Calculated properties

Calculations on TiNiCo$_4$ (space group F$\bar{4}$3m) (constrained to the TiIrCo$_4$ lattice) with r2SCAN meta-GGA (remark: doubtful; without LO-TO splitting) yield an ω$_{max}$(Γ) of 367 cm^-1.

Calculations on Cu$_2$InGaS$_4$ (space group I$\bar{4}$) (+1.5% strain along the [110] axis, no transverse cell relaxation) with DFT (PBEsol) (remark: without LO-TO splitting) yield an ω$_{max}$(Γ) of 332 cm^-1.

With HSE06 hybrid DFT, we obtain for Cd$_2$HgS$_2$Te (space group Imm2) (-1.5% equibiaxial strain in (010)) (remark: without LO-TO splitting) an ω$_{max}$(Γ) of 278 cm^-1.

Calculations on BaZnSi$_3$ (space group I4mm) with DFT (PBEsol) (remark: without LO-TO splitting) yield an ω$_{max}$(Γ) of 331 cm^-1.

With PET-OMAD-S (machine-learned potential), we obtain for Ta$_3$Ag (space group Pm$\bar{3}$n) (remark: without LO-TO splitting) an ω$_{max}$(Γ) of 227 cm^-1.

With DFT (PBEsol), we obtain for MgCd$_2$S$_2$Te (space group P3m1) ((0001) plane strained biaxially by +4.5%, remaining dimensions unchanged) (remark: without LO-TO splitting) an ω$_{max}$(Γ) of 277 cm^-1.

Calculations on Na2TlInF6 (space group R3) (+4.5% shear strain between [0001] and [11-20]) with r2SCAN meta-GGA (remark: without LO-TO splitting) yield an ω$_{max}$(Γ) of 472 cm^-1.

With DFT (PBEsol), we obtain for HfZr$_2$Co$_3$Zn$_3$In$_3$ (space group Imm2) (remark: without LO-TO splitting) an ω$_{max}$(Γ) of 231 cm^-1.

Calculations on CsScS$_2$O$_8$ (space group P$\bar{3}$m1) with DFT (PBEsol) (remark: without LO-TO splitting) yield an ω$_{max}$(Γ) of 1261 cm^-1.

With r²SCAN+rVV10, we obtain for W4Se5Te3 (space group P3m1) (remark: without LO-TO splitting) an ω$_{max}$(Γ) of 301 cm^-1.

With SevenNet-l3i5 (machine-learned potential), we obtain for BaWF$_6$ (space group Fm$\bar{3}$m) (under uniaxial strain of +1% in the [001] direction) (remark: without LO-TO splitting) an ω$_{max}$(Γ) of 592 cm^-1.

With DFT (PBEsol), we obtain for palmierite-type Sr$_3$V$_2$O$_8$ (-3% equibiaxial strain in (10$\bar{1}$0)) (remark: without LO-TO splitting) an ω$_{max}$(Γ) of 925 cm^-1.

Calculations on HfNI (space group P4/nmm) with rVV10 (remark: without LO-TO splitting) yield an ω$_{max}$(Γ) of 667 cm^-1.

With DFT (PBEsol), we obtain for Hf2SSeTe2 (space group Imm2) (remark: without LO-TO splitting) an ω$_{max}$(Γ) of 256 cm^-1.

Measurements on MgSiO3 (R-3) find a highest zone-centre phonon of 802 cm⁻¹ (powder, 293 K, Raman spectroscopy). Calculations on MgSiO$_3$ (space group Ibam) with HSE06 hybrid DFT (remark: without LO-TO splitting) yield an ω$_{max}$(Γ) of 1126 cm^-1.

Calculations on Zr$_4$V$_3$CrGe$_4$ (space group C2/m) with r2SCAN meta-GGA (remark: without LO-TO splitting) yield an ω$_{max}$(Γ) of 310 cm^-1.

With DFT (PBEsol), we obtain for HgCd$_2$ZnTe$_4$ (space group I$\bar{4}$) (remark: without LO-TO splitting) an ω$_{max}$(Γ) of 173 cm^-1.

With DFT (PBEsol), we obtain for Y$_2$NiZnSi$_2$ (space group Pmm2) (at 10 GPa) (remark: doubtful: it relaxed to a cell whose proportions differ from the given one's by over 8%; without LO-TO splitting) an ω$_{max}$(Γ) of 397 cm^-1.

Calculations on Ga5PAs4 (space group I-4m2) (+1.6% biaxial strain in the (001) plane) with PET-MAD-S 1.6 (machine-learned potential) (remark: without LO-TO splitting) yield an ω$_{max}$(Γ) of 341 cm^-1.

Calculations on CaLa$_2$Cu (space group R$\bar{3}$m) with DFT (PBEsol) (remark: without LO-TO splitting) yield an ω$_{max}$(Γ) of 140 cm^-1.

With DFT (PBEsol), we obtain for MgSc$_2$Pd$_3$ (space group P4/mmm) (remark: without LO-TO splitting) an ω$_{max}$(Γ) of 297 cm^-1.

With DFT (PBEsol), we obtain for BaFeRhP$_2$ (space group I$\bar{4}$m2) (remark: without LO-TO splitting) an ω$_{max}$(Γ) of 405 cm^-1.

Calculations on InGa2P3 (space group Cmc21) (-2.4% biaxial strain in the (100) plane) with r2SCAN meta-GGA (remark: without LO-TO splitting) yield an ω$_{max}$(Γ) of 405 cm^-1.

Calculations on SrGeF$_6$ (space group Fm$\bar{3}$m) with r2SCAN meta-GGA (remark: without LO-TO splitting) yield an ω$_{max}$(Γ) of 661 cm^-1.